crystal, space group, system, theory, remark, result, experiment
YMg3Ga2, #189, -, r²SCAN, -, magnetic moment per atom 0.00 μ_B/atom, -
La2Si3O9, #2, -, HSE06, -, calculated VBM–CBM gap 6.18 eV, -
In31RhTe16S32, P1, -, r2SCAN+rVV10, -, average volume per atom 30.8 Å³/atom, -
Cu8Ge, #139, -, r2SCAN+rVV10, -, crystal elongation from the Wulff construction 1.03; flatness of the equilibrium crystal habit 1; percentage of total facet area from the dominant form in the equilibrium morphology 51 %; weighted surface energy γ̄ (Wulff shape) 1.728 J m-2; formation energy of a 5-nanometer particle 0.164 eV per atom; sphericity Ψ of the equilibrium particle shape 0.95, -
β-gallium selenide, -, -, r2SCAN+rVV10, -, modulus of elasticity in shear 20 GPa; Young's modulus of elasticity 49 GPa, -
Mg2CdO3, #36, -, HSE06, -, calculated VBM–CBM gap 3.41 eV, -
(01-11) BaCa2MgSi2O8 surface, #147, -, r²SCAN, -, surface formation energy 1.11 J m-2, -
In2O3 (indium oxide), #60, (100) facet, r2SCAN+rVV10, about 1.4 eV more on a face of like energy, electron affinity at the semilocal level 4.79 eV; semilocal IP 6.38 eV, "In2O3 (Ia-3): electron affinity 4.45 eV, ionisation energy 8.15 eV"
(10-11) La3Rh2 surface, #148, -, RPBE, -, RPBE-calculated adsorption energy E_ads for CO -1.496 eV, -
Sc2Pt3Si5, Cmc21, -, r²SCAN, -, bulk modulus B 156 GPa, -
BaBi2O4, #12, -, "the RPA on parting layers (on PBEsol's orbitals, with r2SCAN+rVV10's spacing and relaxation)", -, E_exf (RPA) 15.6 meV Å⁻², -
CuGa2AsSe2, #119, -, "HSE06 with spin-orbit coupling where it matters, averaged at 300 K, over all directions", -, avg. mh* at the HSE06 level 0.57 mₑ, -
(010) orthorhombic strontium cerate surface, -, -, r²SCAN, -, surface formation energy 0.92 J m-2, -
LaCuI, P-3m1, (0001) surface, r2SCAN+rVV10, -, workfunction 4.52 eV, -
Mo9Se11, #176, -, r²SCAN, -, magnetic moment per atom 0.00 μ_B/atom, -
Sr2Al2SiO7, #4, -, HSE06, -, formation enthalpy -3.17 eV per atom, Sr2Al2SiO7 (P-421m): formation enthalpy -941.83 kcal/mol (298 K)
Er5Ge3N, P63/mcm, -, r²SCAN, -, formation enthalpy -1.23 eV per atom, -
KSH, P21/m, -, r2SCAN+rVV10, -, total (electronic + ionic) dielectric constant used for polaron modeling 5.5; average energy of the polar LO modes 25 meV, -
Y2SiSe, #141, -, r2SCAN+rVV10, -, formation enthalpy -1.54 eV per atom, -
B1 yttrium bismuthide, -, -, PBEsol, -, modulus of elasticity in shear 33 GPa; Young's modulus of elasticity 84 GPa, -
LaCu2Sb2, P4/nmm, -, r2SCAN+rVV10, -, formation enthalpy -0.58 eV per atom, -
AsSe2S, #1, -, vdW-DF-cx, -, average volume per atom 26.1 Å³/atom, -
RbCuO2, #63, -, r²SCAN, -, average volume per atom 19.4 Å³/atom, volume 19.50 Å³/atom (diffraction)
Zn4SeS3, #160, -, r²SCAN, -, bulk modulus B 75 GPa, -